* CaHfTaIr2 (I-4m2): r2SCAN elastic constant (C11) 207 GPa, elastic constant (C12) 128 GPa, elastic constant (C13) 114 GPa, elastic constant (C33) 212 GPa, elastic constant (C44) 39.7 GPa, elastic constant (C66) 74.9 GPa
* SrO₂H₂ (Pnma, orthorhombic): r2SCAN elastic constant (C11) 83.1 GPa, elastic constant (C12) 17.0 GPa, elastic constant (C13) 16.0 GPa, elastic constant (C22) 85.3 GPa, elastic constant (C23) 31.2 GPa, elastic constant (C33) 95.8 GPa
* InTi₃ (I4/mmm, tetragonal): r2SCAN permittivity at 633 nm (ε1) -0.78, permittivity at 633 nm (ε2) 25
* C₇H₃N₄I (P2₁, monoclinic): r²SCAN+rVV10 shifted to the HSE06 gap onset of direct absorption at 1 per μm 3.60 eV, theoretical onset above band gap 0.16 eV, onset of direct absorption at 10 per μm 3.66 eV, direct absorption at 589 nm 0.00 per μm, efficiency of an ideal solar cell 0.5 μm thick by direct absorption 0.9 %
* Na4MgGe2S6 (C2): r2SCAN mean Bader basin volume (Na) 9.5 Å³, mean Bader basin volume (Mg) 6.1 Å³, mean Bader basin volume (Ge) 14.3 Å³, mean Bader basin volume (S) 34.0 Å³
* CsRbAlF6 (P3m1): r2SCAN resistivity times mean free path along worst axis 172 ×10⁻¹⁶ Ω m², spin polarisation of current -100 %
* Li₂AlO₄B (P2₁/c, monoclinic): r2SCAN electron density of states mass 0.57 m_e, effective density of conduction states at 300 K 1.1e+19 per cm³, distance to the next conduction band 1.34 eV, hole mass 7.8 m_e, hole density of states mass 17 m_e, effective density of valence states at 300 K 1.7e+21 per cm³
* Pt₅Pd₂Ta (I4/mmm, tetragonal): r2SCAN field gradient Vzz (Ta) -6.26 ×10²¹ V/m², field gradient's asymmetry (Ta) 0.00, quadrupole coupling size (Ta) 480 MHz, highest NQR line (Ta) 103 MHz, field gradient Vzz (Pd) 1.49 ×10²¹ V/m², field gradient's asymmetry (Pd) 0.00
* PuCs₂Br₆ (Fm3̄m, cubic): r²SCAN+U band centre from the valence band top (filled shells, Br 4p) -1.21 eV
* Cs3Ca2PaSe6 (C2/m): r²SCAN+rVV10 hole mass (at 2° from [101]) 1.9 m_e, hole mass (along b) 3.1 m_e, hole mass (at 7° from [10−1]) 3.2 m_e
* Ruddlesden–Popper Cd₂Cs₃Cl₇: r²SCAN + spin-orbit coupling r2SCAN gap with the coupling 3.17 eV [experimental value: Cd2Cs3Cl7 (Ruddlesden-Popper n=2, I4/mmm): optical gap = 4.7 eV (nanostructure, diffuse reflectance UV-vis)]
* Ir2TaGa (P4/mmm): r2SCAN volume 15 Å³ per atom
* NpAcN₂I (P2₁/m, monoclinic): HSE06 theoretical least direct gap 2.29 eV
* Pd₄Sr₅ (C2/m, monoclinic): r2SCAN states at the Fermi level 0.33 per eV per atom
* C₁₀H₂₄AlN₃ (P1̄, triclinic): r²SCAN+rVV10 energy above hull 193 meV/atom, cohesive energy 4.11 eV/atom, density 1.20 g/cm³
* Au₅Si (P1, triclinic): r2SCAN states at Fermi level with spin-orbit coupling 0.24 per eV per atom
* Ni5RhZn4 (P4/mmm): r2SCAN states at the Fermi level 0.44 per eV per atom
* KRhNpS3 (Cmcm): r2SCAN distance to the next valence band of its spin 0.00 eV
* Rb₃FeP₂O₈ (C2/m, monoclinic): r²SCAN+U mean spins with what they induce (Fe) 5 μB
* Sb₃O₄F (Cc, monoclinic): r²SCAN+rVV10 hole density of states mass 7.4 m_e, effective density of valence states at 300 K 5e+20 per cm³, distance to the next valence band 0.47 eV
* GaIr₃Hf₃Ge₂ (P6̄2m, hexagonal): r2SCAN electrons per atom (filled shells, Hf 5d) 3.0, band centre from the Fermi level (filled shells, Hf 5d) -3.19 eV, electrons per atom (filled shells, Ir 5d) 8.0, band centre from the Fermi level (filled shells, Ir 5d) -3.52 eV, electrons per atom (filled shells, Ga 4s) 1.1, band centre from the Fermi level (filled shells, Ga 4s) -8.02 eV
* CsTlCoCl6 (C2): r²SCAN+U+rVV10 energy of formation -1.3 eV per atom
* Mn₅CoS₈ (F4̄3m, cubic): r2SCAN states at the Fermi level 0.39 per eV per atom
* V₂Ca₃O₈ (R3̄m, rhombohedral): r2SCAN mean Bader basin volume (Ca) 12.1 Å³, mean Bader basin volume (V) 7.1 Å³, mean Bader basin volume (O) 14.4 Å³